RbFe₂S₃ (space group Cmcm) by DFT (PBE) => magnetic moment 0.2 μB per atom
Ni (space group Im3̄m) by DFT (PBE) => magnetic moment 0.5 μB per atom; vs measured: Ni (bcc, Im-3m): saturation moment per atom 0.52 μB (film, grown on GaAs(100), thickness up to 3.5 nm)
CuZnO2 (space group P-6m2) by PBE+U (remark: doubtful) => magnetic moment 0.0 μB per atom
Mn₃GaN (space group Pm3̄m), +1.5% biaxial strain in the (001) plane by DFT (PBEsol) => magnetic moment 0.6 μB per atom
Zn₂NiO₃ (space group P3̄m1), -3% biaxial strain in the (0001) plane, other dimensions held by DFT (PBE) => magnetic moment 0.0 μB per atom
tetragonal perovskite SrRuO₃ (space group I4/mcm) by AM05 => magnetic moment 0.3 μB per atom; vs measured: SrRuO3 (orthorhombic distorted perovskite (GdFeO3 type), Pnma): saturation moment per atom 0.28 μB (high-field magnetization)
MnFe3Ni3Co (space group Pmm2), at 3 GPa by DFT (PBEsol) => magnetic moment 1.7 μB per atom
AgCoPdSn (space group Pm) by vdW-DF-cx => magnetic moment 0.3 μB per atom
HoB2 (space group P6/mmm), +1% biaxial strain in the (0001) plane by WC => magnetic moment 1.3 μB per atom; vs measured: unstrained HoB2 (P6/mmm): saturation moment per atom 3.003 μB (single crystal, 2 K, SQUID magnetization at 5 T along the easy axis)
CuCo (space group P3m1) by DFT-LDA => magnetic moment 0.8 μB per atom
Cr₂OSe (space group R3̄m) by DFT (PBE) => magnetic moment 1.9 μB per atom
KTi₂TaO₆ (space group P4mm), on the lattice of KSc2TaO6 by RPBE => magnetic moment 0.2 μB per atom
Sr3Fe2O5 (space group Immm), +0.5% biaxial strain in the (001) plane by HSEsol (remark: doubtful) => magnetic moment 0.8 μB per atom
NbZr₂TiO₈ (space group C2/m) by DFT (PBEsol) => magnetic moment 0.1 μB per atom
CdCuF₄ (space group P4/mmm) by LDA+U (remark: not the ground state) => magnetic moment 0.0 μB per atom
La₂TiGaO₆ (space group P4/mmm) by DFT (PBE) => magnetic moment 0.1 μB per atom